indium gallium phosphide In₃Ga₂P₅ (P4/mmm, #123) by SCAN+rVV10 → calculated band gap 0.00 eV
Ta3B4 (Immm) by r²SCAN → volume 10.3 Å³ per atom [expt.: volume 10.30 Å³/atom (diffraction)]
tin platinum selenide SnPt₂Se₆ (C2/m, #12), ε = +1% along [010], all other strain components zero by LDA (remark: doubtful: a control may not isolate what it is meant to, or may not be quite as described) → mean electron effective mass 0.38 electron masses
strontium molybdenum oxide Sr₃MoO₆ (P2₁/c, #14), (100) in-plane biaxial strain of -2% by r²SCAN → calculated band gap 2.72 eV
FeAuBi4 (P2/m) by GGA-PBEsol → density of states within about 0.2 eV of the Fermi level 0.566 states/eV per atom, spin polarisation near the Fermi level -6.76 %, largest spin moment on one atom 1.586 μB
CdSnS (P3m1) by LAK → density of states within about 0.2 eV of the Fermi level 0.314 states/eV per atom, mean Fermi velocity 7.156 10⁵ m/s
Ca2MnBiO6 (C2/m), -2.4% uniaxial strain along [010] by r²SCAN → density of states within about 0.2 eV of the Fermi level 0.187 states/eV per atom, spin polarisation near the Fermi level 5.07 %, largest spin moment on one atom 2.913 μB, energy relative to the unstrained cell 4.659 meV/atom, uniaxial stress, positive in tension -4.761 GPa
BaCa₂ZnSnSiO₈ (P3, #143) by r²SCAN → volume 13.6 Å³ per atom
magnesium copper palladium germanide Mg₄CuPdGe₂ (P-6m2, #187), +1% uniaxial deformation along [1-100] by GGA-PBEsol → density of states within about 0.2 eV of the Fermi level 0.354 states/eV per atom, energy relative to the unstrained cell 0.273 meV/atom, uniaxial stress, positive in tension 0.564 GPa
ZrTi2MoN4 (R3m) by PET-MAD-S 1.6 (machine-learned potential) → elastic constant C44 178.8 GPa, Poisson's ratio (Hill average) 0.300, longitudinal speed of sound in a polycrystal 7.605 km/s, transverse speed of sound in a polycrystal 4.067 km/s, elastic Debye temperature 622.1 K
C₂₀H₁₀N₂ (P-1, #2), pressure: 4 GPa by PET-OMat-S+D3(BJ) (machine-learned potential) → volume 8.4 Å³ per atom [expt.: C20H10N2 (P-1) at ambient pressure: volume 10.24 Å³/atom (100 K, diffraction)]
tantalum iron boride TaFeB₂ (Pnma, #62) by PET-OMat-S (machine-learned potential) → shear modulus (Hill average) 180.0 GPa, Young's modulus (Hill average) 443.5 GPa, highest zone-centre vibration of the computed cell 827.5 cm⁻¹, Poisson's ratio (Hill average) 0.232, longitudinal speed of sound in a polycrystal 6.828 km/s, transverse speed of sound in a polycrystal 4.034 km/s